Simulation summary

Crystal	Symmetry	Case	Method	Remark	Result	experiment
CdZnRu2Cr	Pmmn	-	PET-OMat-S (machine-learned potential)	-	Voigt–Reuss–Hill shear modulus 35.56 GPa; Young's modulus E in the Hill approximation 96.04 GPa; Poisson's ratio from the Hill-averaged bulk and shear moduli 0.350; polycrystalline longitudinal elastic wave velocity v_l 4.049 km s⁻¹; aggregate shear-wave velocity V_S 1.943 km s⁻¹; Debye temperature (elastic) 262.4 K	-
VW3Si8	Cmmm	-	MACE-MPA-0 (machine-learned potential)	-	Voigt–Reuss–Hill shear modulus 173.9 GPa; Young's modulus E in the Hill approximation 429.9 GPa; Poisson's ratio from the Hill-averaged bulk and shear moduli 0.236; polycrystalline longitudinal elastic wave velocity v_l 7.667 km s⁻¹; aggregate shear-wave velocity V_S 4.507 km s⁻¹; Debye temperature (elastic) 626.6 K	-
CdMgTe2	P-3m1	-	MACE-MPA-0 (machine-learned potential)	-	Voigt–Reuss–Hill shear modulus 13.88 GPa; Young's modulus E in the Hill approximation 38.03 GPa; C11 71.10 GPa; C12 40.42 GPa; C13 33.97 GPa; C33 81.00 GPa	-
ZnMg2Sb2	Ibam	-	PET-OMat-S (machine-learned potential)	-	Voigt–Reuss–Hill shear modulus 20.51 GPa; Young's modulus E in the Hill approximation 53.23 GPa; Poisson's ratio from the Hill-averaged bulk and shear moduli 0.298; polycrystalline longitudinal elastic wave velocity v_l 3.822 km s⁻¹; aggregate shear-wave velocity V_S 2.051 km s⁻¹; Debye temperature (elastic) 235.3 K	-
infinite-layer NiLaO2	-	-	MACE-MPA-0 (machine-learned potential)	-	Voigt–Reuss–Hill shear modulus 53.82 GPa; Young's modulus E in the Hill approximation 138.0 GPa; C11 183.0 GPa; C12 86.83 GPa; C13 57.14 GPa; C33 184.4 GPa	-
Nb2Na2Se3Te	P3m1	-	MACE-MPA-0 (machine-learned potential)	-	Voigt–Reuss–Hill shear modulus 37.97 GPa; Young's modulus E in the Hill approximation 95.65 GPa; C11 141.0 GPa; C12 53.51 GPa; C13 29.17 GPa; C33 104.1 GPa	-
GaKBr6	P1	-	DFT-PBEsol	-	Voigt–Reuss–Hill shear modulus 1.59 GPa; Young's modulus E in the Hill approximation 4.34 GPa; Poisson's ratio from the Hill-averaged bulk and shear moduli 0.363; polycrystalline longitudinal elastic wave velocity v_l 1.489 km s⁻¹; aggregate shear-wave velocity V_S 0.689 km s⁻¹	-
CoCu6	C2/m	-	MACE-MPA-0 (machine-learned potential)	-	Voigt–Reuss–Hill shear modulus 53.03 GPa; Young's modulus E in the Hill approximation 141.1 GPa; Poisson's ratio from the Hill-averaged bulk and shear moduli 0.330; polycrystalline longitudinal elastic wave velocity v_l 4.871 km s⁻¹; aggregate shear-wave velocity V_S 2.454 km s⁻¹; Debye temperature (elastic) 359.2 K	-
V2WTaC4	C2/m	-	DFT-r2SCAN	-	Voigt–Reuss–Hill shear modulus 211.8 GPa; Young's modulus E in the Hill approximation 522.1 GPa; Poisson's ratio from the Hill-averaged bulk and shear moduli 0.232; polycrystalline longitudinal elastic wave velocity v_l 7.499 km s⁻¹; aggregate shear-wave velocity V_S 4.428 km s⁻¹; Debye temperature (elastic) 680.5 K	-
H4GeNCl3	R3	-	r2SCAN+rVV10	-	Voigt–Reuss–Hill shear modulus 6.67 GPa; Young's modulus E in the Hill approximation 17.04 GPa; C11 28.56 GPa; C12 13.43 GPa; C13 9.33 GPa	-
AuYSrS3	C2/m	-	MACE-MPA-0+D3(BJ) (machine-learned potential)	-	Voigt–Reuss–Hill shear modulus 31.37 GPa; Young's modulus E in the Hill approximation 80.89 GPa; E − E(P21/m) 13.46 meV/atom; Poisson's ratio from the Hill-averaged bulk and shear moduli 0.289; polycrystalline longitudinal elastic wave velocity v_l 4.263 km s⁻¹; aggregate shear-wave velocity V_S 2.321 km s⁻¹	-
BaSrMg2Ag2	Cmmm	-	PET-MAD-S 1.6 (machine-learned potential)	-	Voigt–Reuss–Hill shear modulus 14.52 GPa; Young's modulus E in the Hill approximation 37.55 GPa; highest phonon frequency at q = 0 for the cell used in the calculation 232.2 cm⁻¹; energy relative to the ordered Fmm2 structure -1.321 meV/atom; Poisson's ratio from the Hill-averaged bulk and shear moduli 0.293; polycrystalline longitudinal elastic wave velocity v_l 3.302 km s⁻¹	-
Li2NaKRb4Te4	I-42m	in the Rb4NaAgLi2Te4 lattice	PET-OMat-S (machine-learned potential)	-	Voigt–Reuss–Hill shear modulus 8.24 GPa; Young's modulus E in the Hill approximation 22.07 GPa; C11 39.66 GPa; C12 11.42 GPa; C13 17.58 GPa; C33 32.87 GPa	-
GaNaAsH	P63mc	-	SevenNet-l3i5 (machine-learned potential)	-	Voigt–Reuss–Hill shear modulus 15.71 GPa; Young's modulus E in the Hill approximation 40.62 GPa; C11 70.81 GPa; C12 30.14 GPa; C13 15.95 GPa; C33 42.63 GPa	-
potassium cyanide (KCN)	Pmmn	-	vdW-DF3-opt1	-	Voigt–Reuss–Hill shear modulus 6.40 GPa; Young's modulus E in the Hill approximation 17.32 GPa; Poisson's ratio from the Hill-averaged bulk and shear moduli 0.353; polycrystalline longitudinal elastic wave velocity v_l 4.093 km s⁻¹; aggregate shear-wave velocity V_S 1.951 km s⁻¹	-
rutile stannic oxide	P42/mnm	-	DFT-r2SCAN	-	Voigt–Reuss–Hill shear modulus 98.84 GPa; Young's modulus E in the Hill approximation 255.9 GPa; E − E(Pbca) -63.23 meV/atom; Poisson's ratio from the Hill-averaged bulk and shear moduli 0.295; polycrystalline longitudinal elastic wave velocity v_l 7.031 km s⁻¹; aggregate shear-wave velocity V_S 3.793 km s⁻¹	shear modulus 98 GPa (polycrystal, 293 K), Young's modulus 263 GPa (298 K), Poisson's ratio 0.29 (298 K), longitudinal speed of sound 6.91 km/s (polycrystal, ultrasonic), transverse speed of sound 3.4 km/s (cassiterite)
CdNi5	Cmmm	-	SevenNet-0 (machine-learned potential)	-	Voigt–Reuss–Hill shear modulus 43.35 GPa; Young's modulus E in the Hill approximation 118.5 GPa; Poisson's ratio from the Hill-averaged bulk and shear moduli 0.367; polycrystalline longitudinal elastic wave velocity v_l 4.739 km s⁻¹; aggregate shear-wave velocity V_S 2.175 km s⁻¹; Debye temperature (elastic) 316.4 K	-
CuRhF6	P-31c	-	MACE-MPA-0 (machine-learned potential)	-	Voigt–Reuss–Hill shear modulus 23.50 GPa; Young's modulus E in the Hill approximation 57.59 GPa; C11 59.34 GPa; C12 13.17 GPa; C13 22.82 GPa; C33 86.77 GPa	-
CdGa5Ba5	P-6m2	-	PET-OMAD-S (machine-learned potential)	-	Voigt–Reuss–Hill shear modulus 16.35 GPa; Young's modulus E in the Hill approximation 40.57 GPa; C11 51.30 GPa; C12 12.63 GPa; C13 14.52 GPa; C33 48.72 GPa	-
cubic perovskite BaSiO3	Pm-3m	-	DFT-PBEsol	-	Voigt–Reuss–Hill shear modulus 137.1 GPa; Young's modulus E in the Hill approximation 334.9 GPa; C11 291.8 GPa; C12 154.5 GPa; C44 217.2 GPa	-
ZnHg2Se2Te	I-4m2	-	SevenNet-0 (machine-learned potential)	-	Voigt–Reuss–Hill shear modulus 11.36 GPa; Young's modulus E in the Hill approximation 31.28 GPa; C11 59.29 GPa; C12 27.52 GPa; C13 37.75 GPa; C33 55.15 GPa	-
SnSr2S3	C2/c	-	DFT-PBEsol	-	Voigt–Reuss–Hill shear modulus 28.59 GPa; Young's modulus E in the Hill approximation 72.33 GPa; Poisson's ratio from the Hill-averaged bulk and shear moduli 0.265; polycrystalline longitudinal elastic wave velocity v_l 4.637 km s⁻¹; aggregate shear-wave velocity V_S 2.622 km s⁻¹; Debye temperature (elastic) 293.2 K	-
PtFe2Ti3	P4/mmm	-	EAM (force field)	doubtful: it relaxed to a cell whose proportions differ from the given one's by over 8%	Voigt–Reuss–Hill shear modulus 38.39 GPa; Young's modulus E in the Hill approximation 105.6 GPa; C11 153.3 GPa; C12 133.9 GPa; C13 134.8 GPa; C33 160.7 GPa	-
Ti4C3Bi	R-3m	-	PET-OMAD-S (machine-learned potential)	-	Voigt–Reuss–Hill shear modulus 81.97 GPa; Young's modulus E in the Hill approximation 210.9 GPa; C11 326.6 GPa; C12 110.9 GPa; C13 90.22 GPa; C33 258.6 GPa	-